First-principles data

HSE06 gives Ba4IrCuZn2 intermetallic [P-6m2] a theoretical energy band gap of 0.00 eV. WC predicts that Pd2In3 intermetallic [P-3m1] has a theoretical energy band gap of 0.00 eV. HSE06 predicts that ordered Sn0.25Ge0.75(110) surface [Pmm2] (3.5 Å film, hydrogen-capped) has a theoretical energy band gap of 3.34 eV. HSE06 predicts that Mg4Pd5Cu [P4/mmm] has a theoretical energy band gap of 0.00 eV. HSE06+D3 predicts that aluminum indium gallium selenide (AlIn4GaSe6) [Cm] has a theoretical energy band gap of 1.56 eV. PBEsol gives the (010) surface of RbGeF2Cl [P21/m] (15.0 Å film) a theoretical energy band gap of 3.10 eV. TPSSh gives Sr3Ca3Ga4P8 [C2] a theoretical energy band gap of 1.63 eV. HSE03 predicts that a thin (001)-oriented layer of VPd intermetallic (about 12 Å thick, with Co for the outermost Pd) has a theoretical energy band gap of 0.00 eV. HSE12s gives the (001) surface of Fe3Ni8 [C2/m] (8.6 Å film) a theoretical energy band gap of 0.00 eV. HSE06 gives Ti4InGeC2(11-20) surface [P-6m2] (6.2 Å film) a theoretical energy band gap of 0.00 eV. HSE06 gives Co2PtNi3 intermetallic [R-3m] a theoretical energy band gap of 0.00 eV. HSE06 predicts that Na [Im-3m] has a theoretical energy band gap of 0.00 eV. As measured, Na (Im-3m) has a band gap of 0 eV (bcc, a metal, no gap). HSE06 gives a thin (110)-oriented layer of Nb8Pt intermetallic (about 14 Å thick, with Mo for the outermost Nb) a theoretical energy band gap of 0.00 eV. HSE06 predicts that the (110) facet of HfTa5Mo4 intermetallic [P4/mmm] (6.8 Å film) has a theoretical energy band gap of 0.00 eV. HSEsol predicts that Mg2Cd2S3Se [Amm2] has a theoretical energy band gap of 2.60 eV. HSE03 predicts that HfTaNb2Ni4Si8 [I4mm] has a theoretical energy band gap of 0.00 eV. BEEF-vdW gives the (101) facet of MoNi4 intermetallic [I4/m] (11.9 Å film) a theoretical energy band gap of 0.00 eV. Experiment gives bulk MoNi4 (I4/m) a band gap of 0 eV (metallic, no gap). HSE06 predicts that Au2InBi [P-6m2] has a theoretical energy band gap of 0.00 eV. HSE06 predicts that copper zinc telluride (CuZnTe2) [P3m1] has a theoretical energy band gap of 0.00 eV. HSE06 gives sodium silver gallium selenide (NaAgGa2Se4) [I-4] a theoretical energy band gap of 2.07 eV. HSE06 predicts that the (010) surface of Ni3Sn2Sb2 [Cm] (10.1 Å film) has a theoretical energy band gap of 0.00 eV. HISS+SOC gives ordered Rb0.5K0.5BiO2(100) surface [C2] (9.8 Å film) a theoretical energy band gap of 3.50 eV. r²SCAN gives cesium rubidium copper antimonide (Cs4RbCuSb2) [R-3m] a theoretical energy band gap of 1.07 eV. HSE12 predicts that nickel platinum oxide (NiPtO4) [P2/m] has a theoretical energy band gap of 2.07 eV.